Computed values

formula; symmetry; system; measured; functional; net magnetization [Bohr magnetons per atom]
Co2Rh2RuAg; Pm, #6; (2,2) superlattice; -; DFT-PBEsol; 0.66
Al3Ni2CoRu2; R3m, #160; -; -; DFT-HSE06; 0.46
AlCoGe; P4/nmm, #129; -; -; PBEsol+SOC; 0.13
OsMnSn4; I422; -; -; DFT-r2SCAN; 0.50
Ru2Mn2ScLuSi2Ge2; C222, #21; (1,1) superlattice; -; DFT-r2SCAN; 0.58
VTe2; P-3m1; -; -; r²SCAN+D3(BJ); 0.42
FeMnTa8P2; P4/m, #83; (2,2) superlattice; -; MS0; 0.14
Ni4Co4N; I4/mmm, #139; (1,1) superlattice; -; DFT-r2SCAN; 1.03
Co3Cu; Imm2; -; -; DFT-r2SCAN; 1.35
CrCu2SbTe4; R-3m, #166; (1,1) superlattice; -; optB88-vdW; 0.38
Ir3Cr; Pm-3m, #221; -; -; WC; 0.28
GaTi2Sc2Ge; P4mm, #99; (1,1) superlattice; -; DFT (LDA); 0.00
UCuP2; P4/nmm; -; UCuP2 (I4/mmm): net moment = 0.245 μB/atom (by magnetic measurements, on a single crystal); DFT-HSE06; 0.53
GaAlPt2Co2Mn2; P-4m2, #115; (1,1) superlattice; -; DFT-r2SCAN; 1.26
Ni4FeMnSi2; P4/mmm, #123; -; -; DFT-HSE06; 1.11
NdRbS2; R-3m, #166; -; -; LDA (VWN); 0.75
NiCo4; Immm, #71; -; -; DFT-PBEsol; 1.40
CdMnSe2; P-3m1, #164; (1,1) superlattice; -; TASK; 1.25
Mo2CrTiC2N2; P-3m1, #164; (2,2) superlattice; -; r²SCAN-L; 0.11
RhNiCs2S4; P2/c, #13; (2,2) superlattice; -; DFT-r2SCAN; 0.12
L21 AlFeCo2; -; -; saturation moment per atom = 1.23 μB (L2_1); DFT-r2SCAN; 1.26
CoCu2Ni2; I4mm; -; -; DFT-r2SCAN; 0.56
MnSeTe; -; sheet, 2L, parallel orientation, Se eclipsing Se; -; DFT-HSE06; 1.02
1T-MnSe2; P-3m1; -; MnSe2 (P-3m1): saturation moment per atom = 1.3 μB (monolayer, film, approximate, MBE-grown on GaSe-seeded GaAs); r²SCAN+rVV10; 1.01